DFT results

r2SCAN meta-GGA run on CoGa3 (space group P42/mnm) finished: ΔHf = -0.2 eV atom⁻¹ [measured: formation enthalpy = -118 kJ/mol (give or take 0.023, by high-temperature direct synthesis calorimetry)]
r2SCAN meta-GGA run on rhombohedral Rh₃Cu intermetallic (space group R-3m) finished: ΔHf = 0.0 eV atom⁻¹
r2SCAN meta-GGA run on CuHgInTe3 (space group C2221) finished: ΔHf = -0.3 eV atom⁻¹
r2SCAN meta-GGA run on trigonal lithium yttrium copper phosphide (LiYCu₂P₂) (space group P-3m1) finished: ΔHf = -0.9 eV atom⁻¹
DFT-LDA run on hexagonal Zr₂ZnAl₃ intermetallic (space group P6₃/mmc) finished: ΔHf = -0.5 eV atom⁻¹
r2SCAN meta-GGA run on monoclinic palladium germanide (Pd₅Ge₂) (space group C2/c) finished: ΔHf = -0.4 eV atom⁻¹
r²SCAN+rVV10 run on B8 BeSe finished: ΔHf = -0.4 eV atom⁻¹
HSEsol run on orthorhombic GeTe₃ (space group Pmm2) finished: ΔHf = 0.1 eV atom⁻¹
r²SCAN+rVV10 run on tetragonal La₄Sb₂Te (space group I4/mmm) finished: ΔHf = -1.4 eV atom⁻¹
r2SCAN meta-GGA run on rhombohedral yttrium tungsten oxide (Y₂W₂O₇) (space group R3m) finished: ΔHf = -2.8 eV atom⁻¹
r²SCAN+D4 run on orthorhombic bismuth scandium telluride (BiSc₃Te₂) (space group Immm) finished: ΔHf = -1.2 eV atom⁻¹
r2SCAN meta-GGA run on monoclinic AgC₄K₃N₄S₄ (space group P2₁/c) finished: ΔHf = -0.3 eV atom⁻¹